| crystal | space group | case | theory | remark | result | measured |
|---|---|---|---|---|---|---|
| MgSiO3 ilmenite | - | - | MACE-MPA-0 (machine-learned potential) | - | average volume per atom 9.0 Å3/atom | volume = 8.75 Å³/atom (diffraction) |
| CsRbCd2P2 | #99 | - | HSE | without LO-TO splitting | ω_max(Γ) 247 cm^-1 | - |
| La4GePTe2 | #10 | - | HSE | - | calculated bandgap 0.00 eV | - |
| Ca4P2ClI | #166 | - | mBEEF | - | formation enthalpy -1.75 eV per atom | - |
| filled β-cristobalite-type CsTaN2 | #227 | - | DFT-LDA | - | electron band mass 0.36 m_0 | - |
| Cd4SSe3 | #6 | (001) plane strained biaxially by -1.6% | HSE | - | calculated smallest valence-to-conduction band gap at the same k-point 1.618 eV; strain energy Es 3.326 meV per atom; mean in-plane stress σ∥ (positive = tensile) -1.183 GPa | - |
| La5TiIn2N2 | #139 | - | HISS | doubtful: the average over energy may be far from the value at the Fermi level itself, and can even change the other way | electronic density of states near the Fermi level (within about 0.2 eV) 0.417 states/eV per atom | - |
| Hf3VAl2C2 | #156 | - | MACE-MPA-0 (machine-learned potential) | - | bulk modulus B0 146 GPa | - |
| Al5As4Sb | #119 | - | GFN1-xTB (tight binding) | - | average volume per atom 22.4 Å3/atom | - |
| Ba2Cd | C2/m | - | HSE | - | calculated bandgap 0.00 eV | - |
| MnHfBr6 | #148 | - | HSE | - | largest atomic spin magnetic moment 4.676 μ_B | - |
| LaPdSi | #187 | uniaxial [1-100] strain of +2.4%, laterally clamped | GGA-PBEsol | - | electronic density of states near the Fermi level (within about 0.2 eV) 0.830 states/eV per atom; mean Fermi velocity ⟨vF⟩ 3.501 10⁵ m/s; strain energy Es 5.886 meV per atom; σ_uniaxial (tensile > 0) 3.436 GPa | - |
| Al4SbAs3 | #4 | - | DFT-LDA | doubtful: it includes the strain energy of another functional's geometry | alloy formation enthalpy from the Pa-3 parent compounds AlAs and AlSb 17.37 meV per atom | - |
| AgZn2GaSe4 | I-42m | - | WC | - | calculated bandgap 0.64 eV | - |
| Si3As4 | #176 | - | r²SCAN+SOC | - | average volume per atom 24.8 Å3/atom | - |
| GaAl2N3 | Cmc21 | - | GGA-PBEsol | - | lowest ω_opt(Γ) (< 0 if imaginary) 174.0 cm^-1; mean phonon thermal conductivity κph at a temperature of 300 K 102.5 W/(m·K); average κL at room temperature (isotopically pure) 106.3 W/(m·K) | - |
| Ga2Al2Te5Se | #8 | - | DFT-LDA | - | average volume per atom 26.7 Å3/atom | - |
| L12 Ni3Sn | Pm-3m | +3% biaxial strain in the (001) plane, other dimensions held | GGA-PBEsol | - | lowest ω_opt(Γ) (< 0 if imaginary) 122.6 cm^-1 | - |
| Y2Cl3I3 | #174 | - | GGA-PBEsol | - | electron band mass 0.93 m_0 | - |
| TaRh4Al5 | #123 | cell parameters taken from TaNi4Al5 | mBEEF | - | electronic density of states near the Fermi level (within about 0.2 eV) 0.278 states/eV per atom | - |
| Cr5Pt | #65 | - | r²SCAN | doubtful | average volume per atom 13.9 Å3/atom | - |
| IrRh | #187 | - | HSE | - | electronic density of states near the Fermi level (within about 0.2 eV) 1.109 states/eV per atom; mean Fermi velocity ⟨vF⟩ 5.376 10⁵ m/s | - |
| TlAsF6 | #148 | (11-20) plane strained biaxially by -3% | r²SCAN | - | εs 8.0 | - |
| SnS2 | I4/mcm | - | r²SCAN+SOC | - | formation enthalpy -0.20 eV per atom | SnS2 (P-3m1): formation enthalpy = -153.6 kJ/mol, or -0.5307 eV/atom (298 K) |
| PdGaO2 | #166 | - | GGA-PBEsol | - | elastic tensor component C33 574.1 GPa; elastic tensor component C44 43.46 GPa; free-carrier plasma energy averaged over all directions 3.844 eV; Drude plasma frequency for light polarized in the basal plane 4.644 eV; c-axis Drude plasma frequency 1.092 eV; ρ × λ (directional average) 24.22 10⁻¹⁶ Ω m² | - |
| zinc-blende SiGe | #216 | under 1.5 GPa pressure | PET-OMAD-S (machine-learned potential) | - | average volume per atom 20.8 Å3/atom | - |
| Lu2BiAsO8 | #5 | (001) plane strained biaxially by +2.4% | GGA-PBEsol | doubtful | isotropically averaged refractive index n(λ → ∞) 2.303 | - |
| In5PAsSb3 | Imm2 | - | PET-OMAD-S (machine-learned potential) | - | Hill-averaged shear modulus GH 20.76 GPa; aggregate Young's modulus Y (VRH) 54.37 GPa; VRH Poisson's ratio 0.309; Vickers hardness (empirical model) 3.135 GPa; isotropic aggregate VP 3.683 km/s; polycrystalline shear wave velocity 1.935 km/s | - |
| NaBaSF | #129 | - | N12 | - | elastic tensor component C33 60.43 GPa; elastic tensor component C44 21.47 GPa; VRH Poisson's ratio 0.283; isotropic aggregate VP 4.195 km/s; polycrystalline shear wave velocity 2.307 km/s; Debye temperature (elastic) 273.1 K | - |
| CsRbKNaS2 | #25 | - | AFQMC | - | cohesion energy 2.796 eV per atom | - |
| Hg4MgS5 | #166 | - | TPSS | doubtful | electronic density of states near the Fermi level (within about 0.2 eV) 0.367 states/eV per atom | - |
| Hg3Te2Cl2 | #199 | - | r²SCAN | - | formation enthalpy -0.54 eV per atom | - |